Formula  Space group  Case  Functional  Enthalpy of formation [eV/atom]  experimental value
MnTi2O4  I41/a  -  r2SCAN+U+rVV10  -2.86  -
WMoC2  Pmm2  -  r2SCAN  -0.14  -
SrMnP2O7  P2_1/c, #14  -  r2SCAN+U  -2.80  -
Ni3O4  Cmmm, #65  -  r2SCAN  -1.12  -
La2BiO5  P2_1/c, #14  -  HSE06  -2.53  -
Th3AsN3  R3m, #160  -  HSE06  -1.71  -
HeSc18Si54  Pm, #6  spin polarization neglected  r2SCAN  -0.29  -
Y4Ga3Si  Pmm2  -  r2SCAN  -0.81  -
BaNb15N20  Cm, #8  -  r2SCAN  -1.07  -
YRhSi  Pnma, #62  -  r2SCAN  -1.11  -
Mg2CdWO6  P-1, #2  -  HSE06  -2.20  -
UAu4  I4/m, #87  -  r2SCAN  -0.37  -
MgZnTi2O6  R3, #146  -  r2SCAN  -2.96  -
La2Ti2SiO9  C2/m, #12  -  r2SCAN  -3.52  -
SrZnO2  P3_121, #152  -  HSE06  -2.14  -
Sr2Eu2In2N  I4_1/amd, #141  -  r2SCAN+rVV10  -0.72  -
Er2Rh2Al  Immm, #71  -  r2SCAN  -1.01  -
SnGeO4  Cmmm  -  r2SCAN+rVV10  -1.87  -
Ag2CdGeS4  Pc  -  r2SCAN+rVV10  -0.43  -
LiNb3O8  P2_1/c, #14  -  HSE06  -2.72  -
K2Ni(NO3)4  Cc, #9  -  r2SCAN+rVV10  -0.85  -
YGa2  P6/mmm, #191  -  r2SCAN+rVV10  -0.79  formation enthalpy -204 kJ/mol (give or take 0.024, by direct synthesis calorimetry)
marcasite-type NiSe2  Pnnm, #58  -  r2SCAN  -0.32  NiSe2 (Pa-3): formation enthalpy -108.9 kJ/mol (298 K, quoted from Gmelin's Handbook of Inorganic Chemistry)
Pd3CuZn4  P4/mmm  -  r2SCAN  -0.46  -
NaV8O14  Pmc2_1, #26  -  r2SCAN  -2.47  -
(H3O)4HfIrF12  P-1, #2  -  r2SCAN+rVV10  -1.87  -
La5Sb3  P6_3/mcm, #193  -  revTPSS  -1.04  formation enthalpy -1.106 eV/atom (300 K, direct-reaction isoperibol calorimetry)
Ti6MoRh5  Cmmm, #65  -  r2SCAN  -0.75  -
BaMnF4  Cmc2_1, #36  -  r2SCAN+U  -3.58  -
SnBr2  Pnma, #62  -  r2SCAN+rVV10  -0.84  formation enthalpy -61.4 kcal/mol, or -0.888 eV/atom (298 K)
Ca3Pd3In  Cmcm  -  r2SCAN  -0.72  -
Rb5DyO4  Pbca, #61  -  r2SCAN  -1.82  -